DFT results

DFT (r2SCAN) run on Zn2STe (P-4m2), +0.8% uniaxial strain along [001] finished: unit cell dimension a = 4.069 Å, lattice parameter c = 5.772 Å, mass per unit volume = 5.047 g/cc, average nearest-neighbor distance = 2.448 Å, shortest S–neighbor distance in the first coordination shell = 2.397 Å, longest S bond length in the first coordination shell = 2.397 Å
WC run on In2NbVO8 (P2) finished: volume per atom = 11.7 Å^3/atom
DFT (r2SCAN) run on Zn7S6Te (Imm2) finished: conduction-band effective mass = 0.18 m₀
hybrid DFT (HSE06) run on MoSiC2 (Pmn21) finished: DOS near E_F (about ±0.2 eV) = 0.481 states/eV per atom
DFT (r2SCAN) run on Ca4LiP3N6 (Im-3m), on the lattice of LiCa4B3N6 finished: softest optical mode frequency at q = 0 (negative if unstable) = -680.4 cm⁻¹
rVV10 run on NiSn2F6 (P-3) finished: net magnetic moment μ = 0.22 Bohr magnetons per atom
DFT (r2SCAN) run on Lu4Te3SeS3 (C2) finished: directionally averaged hole effective mass (harmonic mean) = 0.574 m₀
r²SCAN+D3(BJ)-ATM run on WAl2O6 (P-31m), -2.4% biaxial strain in the (0001) plane finished: calculated bandgap = 3.07 eV
HSE03 run on CuCaAsN (P4/nmm) finished: volume per atom = 15.8 Å^3/atom
OFR2 run on Ga3AuSr (I4mm) finished: DOS near E_F (about ±0.2 eV) = 0.338 states/eV per atom
DFT (r2SCAN) run on Mg6Zr2NbPb3 (C2/m) finished: DOS near E_F (about ±0.4 eV) = 0.492 states/eV per atom
PET-MAD-S 1.6 (machine-learned potential) run on AgZnAu10 (C2/m) finished: volume per atom = 17.4 Å^3/atom
DFT (r2SCAN) run on SnSr (Cmcm) finished: mass per unit volume = 4.908 g/cc, average nearest-neighbor distance = 3.209 Å, unit cell dimension a = 5.093 Å, unit-cell parameter b = 12.06 Å, lattice parameter c = 4.546 Å, mean Sn-site bond distance (CN = 2) = 2.960 Å [measured: density = 5.02 g/cm³ (CrB type, X-ray diffraction), a = 5.064, b = 12.04, c = 4.494 Å (diffraction, on the paper's own axes)]
DFT (PBEsol) run on LiNbO3-type zinc metagermanate finished: heat of formation = -1.60 eV atom⁻¹
DFT (r2SCAN) run on ordered Na0.5Li1.5S (P-4m2) finished: calculated bandgap = 3.95 eV
DFT (PBEsol) run on Hg3ZnMg2Se3Te3 (Cm) finished: heat of formation = -0.50 eV atom⁻¹
hybrid DFT (HSE06) run on HfTaNi4Si4 (Cmmm), at 10 GPa finished: DOS near E_F (about ±0.2 eV) = 0.329 states/eV per atom
PET-OMat-S (machine-learned potential) run on CuAuCaGe2 (I-4m2) finished: bulk modulus K = 72 GPa
DFT (PBEsol) run on Ga2Au2Ba (I4/mmm) finished: bulk modulus K = 71 GPa
optB88-vdW run on VTiGe (Pmmn) finished: calculated bandgap = 0.00 eV
DFT (r2SCAN) run on LiO3 (lithium ozonide) (Imm2) finished: unit cell dimension a = 2.730 Å, unit-cell parameter b = 4.975 Å, lattice parameter c = 5.487 Å, mass per unit volume = 2.448 g/cc, average nearest-neighbor distance = 1.531 Å, mean nearest-neighbour (NN) distance of lithium for a coordination number of 6 = 2.147 Å [measured: a = 3.053, b = 4.931, c = 5.197 Å (diffraction, on the paper's own axes)]
DFT (r2SCAN) run on InSc2O (R-3m) (remark: without LO-TO splitting) finished: top zone-centre optical mode = 428 cm⁻¹
hybrid DFT (HSE06) run on Au2Ge2BiSb (Pm) (remark: doubtful: it relaxed to a cell whose proportions differ from the given one's by over 8%; without LO-TO splitting) finished: top zone-centre optical mode = 155 cm⁻¹
vdW-DF-cx run on Al3RhMg2 (R-3m) finished: volume per atom = 17.0 Å^3/atom